[optB88-vdW] ordered Si0.5Ge0.5 in P-6m2: incompressibility = 71 GPa
[PBEsol] Ge2InLuO7 in C2/m: hole effective mass m_h* harmonically averaged over directions = 2.656 m₀, median optical excitation energy = 9.197 eV
[HSE06+D3] HfS5TeZr2 in P1 (remark: doubtful): conduction-band effective mass = 0.60 m₀
[WC] intermetallic Ta7Ni in Im-3m: D(E) averaged from about 0.2 eV below to about 0.2 eV above E_F = 1.037 states/eV per atom
[PET-OMat-S+D3(BJ) (machine-learned potential)] CaMnF6 (calcium manganese fluoride) in C2/m: V/N = 15.6 A^3/atom
[r2SCAN] ScInPbI6 in P312: Debye characteristic temperature from elastic data = 95.52 K
[Stillinger-Weber (force field)] ordered ZnS0.5Se0.25Te0.25 in P3m1: incompressibility = 98 GPa
[r2SCAN] intermetallic HfPd2In in P4/mmm, under biaxial strain of -0.8% in the (001) plane: D(E) averaged from about 0.2 eV below to about 0.2 eV above E_F = 0.459 states/eV per atom, average band velocity magnitude at E_F = 4.535 10⁵ m/s, E(ε) − E(0) = 1.447 meV atom⁻¹, average in-plane normal stress (+ tensile, − compressive) = -1.442 GPa
[HSE12s] Br6GeSbTl in P312: calculated E_g = 2.73 eV
[PBEsol] ordered Cs0.5K0.5ZnAs in P-3m1: heat of formation = -0.43 eV atom⁻¹
[HSE06] ZrSnSe4 (zirconium tin selenide) in Imm2: calculated minimum direct band gap = 1.308 eV
[LDA] CClN in I4mm (remark: without LO-TO splitting): highest Γ-point phonon frequency = 2233 cm^-1 [observed: CClN (Pmmn): highest zone-centre phonon 2210 cm⁻¹ (polycrystal, 78 K, Raman)]
[PBEsol] ordered LiMg0.5Cd0.5N in R3m: Debye characteristic temperature from elastic data = 530.7 K
[HISS] ScFeC2 (scandium iron carbide) in Amm2, under biaxial strain of +0.8% in the (001) plane: calculated E_g = 0.00 eV
[PBEsol] Hf2TiVO8 (hafnium titanium vanadium oxide) in Imm2 (remark: doubtful): D(E) averaged from about 0.4 eV below to about 0.4 eV above E_F = 0.294 states/eV per atom
[r2SCAN] LaNbS4 in I41/a: heat of formation = -1.59 eV atom⁻¹
[HSE06] Ca4TiN4 (calcium titanium nitride) in P-1, -1% strain applied along the [001] axis: calculated minimum direct band gap = 2.634 eV
[BLYP+D3(BJ)] ordered InTe0.5Se0.5 in P-6m2: softest optical mode frequency at q = 0 (negative if unstable) = 27.14 cm^-1
[PBEsol] YbPd3B (ytterbium palladium boride) in Pm-3m (remark: doubtful): D(E) averaged from about 0.2 eV below to about 0.2 eV above E_F = 0.735 states/eV per atom
[HSE06] MgSe (magnesium selenide) in I-43m: strong-absorption onset (α = 10 μm⁻¹) = 4.875 eV, R(589 nm) = 10.47 %, optical constant n at 589 nm = 1.956, extinction coefficient k at 589 nm = 0.000, optical constant n at 193 nm = 2.287, extinction coefficient k at 193 nm = 1.222 [observed: MgSe (phase not stated): refractive index 2.44 (at 589 nm)]
[r2SCAN] C3HfNTa4 in Cm, -0.5% strain applied along the [100] axis: R(589 nm) = 58.95 %, optical constant n at 589 nm = 3.292, extinction coefficient k at 589 nm = 3.695, optical constant n at 193 nm = 2.131, extinction coefficient k at 193 nm = 1.819
[r2SCAN] B2 PdAl in Pm-3m, +0.5% uniaxial strain along [111]: D(E) averaged from about 0.2 eV below to about 0.2 eV above E_F = 0.299 states/eV per atom, average band velocity magnitude at E_F = 11.01 10⁵ m/s, E(ε) − E(0) = 0.261 meV atom⁻¹, uniaxial stress (tension positive) = 1.185 GPa
[HSE06] PtNi2Ge4 (platinum nickel germanide) in R-3m: D(E) averaged from about 0.2 eV below to about 0.2 eV above E_F = 0.255 states/eV per atom
[r2SCAN] orthorhombic Al6Mn, -0.75% strain applied along the [001] axis: cell parameter a = 7.492 Å, lattice constant b = 6.420 Å, cell length c = 8.666 Å, density ρ = 3.455 g/cc, nearest-neighbor distance averaged over all atoms = 2.480 Å, shortest bond length from Mn to its first coordination sphere = 2.414 Å [observed: Al6Mn (Cmcm): a = 7.552, b = 6.498, c = 8.87 Å (on the paper's own axes); unstrained Al6Mn (Cmcm): density 3.31 g/cm³ (X-ray density, X-ray diffraction)]